ordered Hf₀.₅Zr₂.₅In₂ (P4/mmm)
functional: PBEsol
V/N: 21.5 Å³/atom

Mo₂Ta₃W (Cmmm)
functional: EAM (force field)
V/N: 16.7 Å³/atom

Ag2HgGeTe3S (P1)
functional: PET-OMAD-S (machine-learned potential)
V/N: 28.9 Å³/atom

Cu3Sb (Pm-3m)
functional: SG4
V/N: 14.2 Å³/atom

AsBa₂Ni₂P₃V₂ (C2)
functional: r²SCAN
V/N: 19.9 Å³/atom

MnSe (P63mc)
functional: HSE06
remark: not the ground state
V/N: 26.5 Å³/atom
experiment: volume = 24.70 Å³/atom (diffraction)

Ca₂Mg₄Zn (R3̄m)
functional: r²SCAN
V/N: 25.3 Å³/atom

Ge2Si3 (C2/c)
functional: r²SCAN
V/N: 21.1 Å³/atom

ordered MgTe₀.₅Se₀.₅ (P4/mmm)
functional: HSE06
V/N: 23.3 Å³/atom

Ni₂SeTeY₇ (Imm2)
functional: r²SCAN
V/N: 25.6 Å³/atom

YUBi2 (P4/mmm)
functional: PET-OMat-S (machine-learned potential)
V/N: 32.3 Å³/atom

Hf₃S₄Te₂ (C2/m)
functional: rev-vdW-DF2
V/N: 26.3 Å³/atom

Hf4NbN4 (I4/m)
functional: r²SCAN
V/N: 12.6 Å³/atom

La₄O₁₀PbSn (P2/m)
functional: HSE06
V/N: 13.8 Å³/atom

Ca₂O₄Pt (Pbam)
functional: MACE-MPA-0 (machine-learned potential)
V/N: 12.9 Å³/atom

Al₅Ni₄Ru (P4/mmm)
functional: r2SCAN+rVV10
V/N: 12.0 Å³/atom